PET-MAD-S 1.6 (machine-learned potential) predicts that hexagonal B<sub>2</sub>Ti (-4.5% (0001) biaxial strain, out-of-plane dimension fixed) has an energy relative to the unstrained cell of 70.23 meV/atom and a mean in-plane stress, positive in tension of -32.36 GPa.
GGA-PBEsol predicts that the magnesium cadmium sulfide MgCdS<sub>2</sub> (#156) (-1.5% uniaxial deformation along [0001]) has a lattice constant a of 4.096 Å, a lattice constant c of 6.479 Å, a density of 3.542 g/cm³, a mean distance to the nearest neighbour of 2.464 Å, a shortest distance from Mg to its first shell of neighbours of 2.443 Å and a longest distance from Mg to its first shell of neighbours of 2.459 Å.
DFT-LDA predicts that zinc-blende GaSb (F-43m) (at 3 GPa) (remark: doubtful) has an electron effective mass of 0.03 electron masses. As measured, GaSb (F-43m) at ambient pressure has an electron mass of 0.039 m_e.
PBE+D2 predicts that AlAs<sub>2</sub>Ga<sub>2</sub>P (#119) has a hole mass (harmonic mean over directions) of 0.177 m_e.
revTPSS gives ScAuO2 (P63/mmc) (on the lattice of ScAgO2) an electron effective mass of 0.57 electron masses.
PET-MAD-S 1.6 (machine-learned potential) predicts that Si5Sn (R32) has a shear modulus (Hill average) of 15.16 GPa, a Young's modulus (Hill average) of 42.25 GPa, an elastic constant C11 of 75.80 GPa, an elastic constant C12 of 47.70 GPa, an elastic constant C13 of 80.58 GPa and an elastic constant C33 of 140.0 GPa.
PBE+D3(BJ) predicts that zinc-blende ZnSe (F-43m) has a theoretical band gap of 1.4 eV. As measured, it has a band gap of 2.7 eV (bulk).
GGA-PBEsol gives WC-type MoP (+1.5% uniaxial deformation along [1-100]) a volume of 14 Å³ per atom. In experiments on unstrained MoP (P-6m2), the volume is 14.35 Å³/atom (diffraction).